DFT results

Q: What does GFN1-xTB (tight binding) give for trigonal As$_{6}$Ga$_{5}$In [P31m] (+3% strain along the [11$\bar{2}$0] axis, no transverse cell relaxation) (remark: without LO-TO splitting)?
A: The top zone-centre optical mode is 229 cm^-1.

Q: What does DFT-r2SCAN give for rhombohedral Sb (sheared by +3.38% between the [1$\bar{1}$00] and [0001] axes) (remark: without LO-TO splitting)?
A: The top zone-centre optical mode is 158 cm^-1.
As measured, unstrained Sb (R-3m) has a highest zone-centre phonon of 155.8 cm⁻¹ (single crystal, 7 K, femtosecond pump-probe reflectivity).

Task: estimate the HISS result for V4MoAl [P4/mmm] (at 4 GPa) (remark: without LO-TO splitting).
Answer: top zone-centre optical mode 366 cm^-1

Q: What does DFT-r2SCAN give for monoclinic Al$_{3}$GaIn$_{2}$Sr$_{2}$Zn$_{2}$ [C2] (remark: without LO-TO splitting)?
A: The top zone-centre optical mode is 320 cm^-1.

Q: What does r²SCAN+D3(BJ) give for NbBrCl [P3m1] (on the lattice of VBrCl) (remark: doubtful: a missing or small moment may come from starting with too little spin, or none; without LO-TO splitting)?
A: The top zone-centre optical mode is 255 cm^-1.

Task: estimate the DFT-PBEsol result for BaSnTeO6 [P-6c2] (remark: without LO-TO splitting).
Answer: top zone-centre optical mode 668 cm^-1

Task: estimate the DFT-PBEsol result for cubic Al$_{2}$Mg$_{6}$N [Fm$\bar{3}$m] (remark: without LO-TO splitting).
Answer: top zone-centre optical mode 459 cm^-1

Task: estimate the DFT-PBEsol result for orthorhombic AgH$_{2}$I$_{4}$Rb [I222] (remark: without LO-TO splitting).
Answer: top zone-centre optical mode 857 cm^-1

Q: What does DFT-PBEsol give for tetragonal Al$_{5}$Pt$_{2}$Rh$_{3}$ [P4/mmm] (remark: without LO-TO splitting)?
A: The top zone-centre optical mode is 374 cm^-1.

Task: estimate the DFT-r2SCAN result for orthorhombic Mg$_{4}$S$_{2}$Se$_{3}$Zn [Imm2] (-0.75% biaxial strain parallel to (001)) (remark: without LO-TO splitting).
Answer: top zone-centre optical mode 371 cm^-1

Q: What does rev-vdW-DF2 give for trigonal PtS$_{2}$Se$_{2}$Ti [P$\bar{3}$m1] (remark: without LO-TO splitting)?
A: The top zone-centre optical mode is 336 cm^-1.

Q: What does DFT-PBEsol give for rhombohedral BiCdGaSe [R3m] (remark: without LO-TO splitting)?
A: The top zone-centre optical mode is 215 cm^-1.

Task: estimate the DFT-HSE06 result for MgLaCuP2 [P3m1] (remark: without LO-TO splitting).
Answer: top zone-centre optical mode 364 cm^-1

Task: estimate the DFT-r2SCAN result for tetragonal Au$_{3}$CuMg$_{2}$Y$_{2}$ [I4mm] (remark: without LO-TO splitting).
Answer: top zone-centre optical mode 239 cm^-1

Task: estimate the MACE-MPA-0 (machine-learned potential) result for orthorhombic CuI$_{2}$Rb$_{3}$ [Immm] (+1.5% biaxial strain parallel to (001), zero out-of-plane strain) (remark: without LO-TO splitting).
Answer: top zone-centre optical mode 74 cm^-1

Task: estimate the PET-OMat-S (machine-learned potential) result for cubic BiIrTi$_{6}$ [Pm$\bar{3}$] (+1.5% biaxial strain parallel to (001)) (remark: without LO-TO splitting).
Answer: top zone-centre optical mode 313 cm^-1

Task: estimate the DFT-HSE06 result for hexagonal SeV [P6$_{3}$/mmc] ([0001] axis strained uniaxially by +2%) (remark: not the ground state; without LO-TO splitting).
Answer: top zone-centre optical mode 255 cm^-1

Q: What does PET-MAD-S 1.6 (machine-learned potential) give for tetragonal AuHfPt$_{2}$ [I4/mmm] (remark: without LO-TO splitting)?
A: The top zone-centre optical mode is 144 cm^-1.

Q: What does DFT (LDA) give for Rb2SCl6 [Fm-3m] (remark: without LO-TO splitting)?
A: The top zone-centre optical mode is 360 cm^-1.

Task: estimate the CAM-B3LYP result for SnO2 [Pbca] (+1.5% biaxial strain in the (001) plane) (remark: doubtful: this method may have relaxed the cell to another structure than the given one; without LO-TO splitting).
Answer: top zone-centre optical mode 739 cm^-1
In the lab, unstrained SnO2 (rutile, P42/mnm) shows a highest zone-centre phonon of 779.5 cm⁻¹ (powder, 80 K, Raman spectroscopy).

Q: What does DFT-HSE06 give for tetragonal Ag$_{2}$La [I4/mmm] (remark: without LO-TO splitting)?
A: The top zone-centre optical mode is 134 cm^-1.

Task: estimate the DFT-PBEsol result for trigonal F$_{6}$GaInMn [P312] (+3% biaxial strain parallel to (0001)) (remark: without LO-TO splitting).
Answer: top zone-centre optical mode 476 cm^-1

Task: estimate the PET-OMAD-S (machine-learned potential) result for GaAlN2 [R-3m] (at 3 GPa) (remark: without LO-TO splitting).
Answer: top zone-centre optical mode 769 cm^-1

Task: estimate the DFT-r2SCAN result for tetragonal C$_{2}$Y (-1% biaxial strain parallel to (001)) (remark: without LO-TO splitting).
Answer: top zone-centre optical mode 1675 cm^-1

Q: What does PET-MAD-S 1.6 (machine-learned potential) give for tetragonal Ca$_{2}$GaLaN [P4/mmm] (remark: without LO-TO splitting)?
A: The top zone-centre optical mode is 340 cm^-1.

Q: What does PET-OMat-S (machine-learned potential) give for LaAuZnP2 [#156] (remark: without LO-TO splitting)?
A: The top zone-centre optical mode is 261 cm^-1.

Q: What does DFT-HSE06 give for KMg4SbBi2 [P4/mmm] (+1.6% uniaxial strain along [001]) (remark: without LO-TO splitting)?
A: The top zone-centre optical mode is 268 cm^-1.

Q: What does DFT-PBEsol give for alpha-cristobalite GeO$_{2}$ (remark: without LO-TO splitting)?
A: The top zone-centre optical mode is 909 cm^-1.
When GeO2 (rutile, P42/mnm) is measured, the highest zone-centre phonon is 870 cm⁻¹ (single crystal, B2g, Raman).

Task: estimate the DFT-PBEsol result for rhombohedral Al$_{2}$In$_{3}$P$_{4}$Sb [R3m] (constrained to the In$_{3}$Al$_{2}$As$_{4}$Sb lattice) (remark: without LO-TO splitting).
Answer: top zone-centre optical mode 388 cm^-1

Task: estimate the DFT-r2SCAN result for monoclinic Cu$_{2}$NiO$_{4}$Si [P2/m] ([001] axis strained uniaxially by -0.8%) (remark: without LO-TO splitting).
Answer: top zone-centre optical mode 804 cm^-1

Task: estimate the DFT-PBEsol result for rhombohedral ordered Mg$_{0.2}$Hg$_{0.8}$Se [R3m] (constrained to the MgCd$_{4}$Se$_{5}$ lattice) (remark: without LO-TO splitting).
Answer: top zone-centre optical mode 287 cm^-1

Task: estimate the r²SCAN+D3(BJ)-ATM result for tetragonal Cl$_{2}$Cs$_{2}$I$_{2}$Mg [I4/mmm] (remark: without LO-TO splitting).
Answer: top zone-centre optical mode 219 cm^-1